First-principles data

We ran PET-MAD-S 1.6 (machine-learned potential) on Nb3TaP4 (#25) and found that its Voigt–Reuss–Hill shear modulus is 98.74 GPa and its VRH-averaged elastic modulus E is 248.1 GPa.

When WO3 (Cmcm) (+2.4% biaxial strain in the (010) plane, other dimensions held) is calculated with GGA-PBE (remark: doubtful), the hole conductivity effective mass (directional harmonic mean) is 1.786 m_e.

When In2GeSiO7 (#8) (+1.5% uniaxial strain along [100], other dimensions held) is calculated with SevenNet-l3i5+D3(BJ) (machine-learned potential), the strain energy E_s is 1.617 meV/atom and the axial stress under uniaxial loading (tensile positive) is 2.758 GPa.

When AgCu2AuSn2 (I4mm) is calculated with PET-OMat-S (machine-learned potential), the enthalpy of formation is -0.04 eV/atom.

We ran r²SCAN on VAgTe3O12 (#3) and found that its maximum local spin moment is 0.000 Bohr magnetons.

When Fe4NaKAs4 (#65) (no spin) is calculated with r²SCAN+rVV10, the near-Fermi-level density of states (DOS, window half-width ≈ 0.2 eV) is 1.046 states/eV per atom.

We ran GGA-PBE on MgO (-1.5% uniaxial strain along [110]) (remark: without LO-TO splitting) and found that its highest phonon wavenumber at q = 0 (without LO–TO splitting) is 395 cm-1. When unstrained MgO (rocksalt, Fm-3m) is measured, the highest zone-centre phonon is 396 cm⁻¹ (single crystal, 300 K, infrared spectroscopic ellipsometry).

When ZrNb3 (Cmmm) (+1.2% biaxial strain in the (001) plane) is calculated with ADP (force field) (remark: doubtful: it relaxed to a cell whose proportions differ from the given one's by over 8%), the strain energy E_s is 3.540 meV/atom and the mean biaxial stress (tension positive) is 2.457 GPa.

We ran GGA-PBE on MoLa2O6 (#121) and found that its cell length a is 4.314 angstrom, its cell parameter along the c axis is 16.24 angstrom, its mass per unit volume is 5.161 g/cm3 and its average distance from each atom to its closest neighbor is 2.071 angstrom. In the lab, it shows a = 4.089, c = 15.99 Å (diffraction).

When HgCdS2 (P63mc) is calculated with r²SCAN+D3(BJ), the computed energy band gap is 0.63 eV.

When MnPt2CoB2 (Cm) (on the lattice of MnFe2CoB2) is calculated with GGA-PBEsol, the total magnetic moment per atom is 0.29 μ_B/atom.

We ran HSE06@PBE on SnSi7Ge8 (#8) (-2.4% biaxial strain in the (100) plane) and found that its computed energy band gap is 0.69 eV.

We ran rVV10 on Zr2NbAlH6 (#38) (at 1.5 GPa) and found that its volume is 10.2 Å^3/atom.

We ran GGA-PBEsol on TiPtNi2Si4 (Pm) (+1.5% uniaxial strain along [001]) and found that its near-Fermi-level density of states (DOS, window half-width ≈ 0.2 eV) is 0.495 states/eV per atom, its strain energy E_s is 1.263 meV/atom and its axial stress under uniaxial loading (tensile positive) is 2.027 GPa.

We ran SevenNet-0 (machine-learned potential) on Ge2Sc2Te5 (#8) and found that its volume is 29.7 Å^3/atom.

We ran SevenNet-0 (machine-learned potential) on Al2Cu (I4/mmm) (at 9 GPa) and found that its volume is 13.4 Å^3/atom. Experiment gives Al2Cu (I4/mcm) at ambient pressure a volume of 14.96 Å³/atom (diffraction).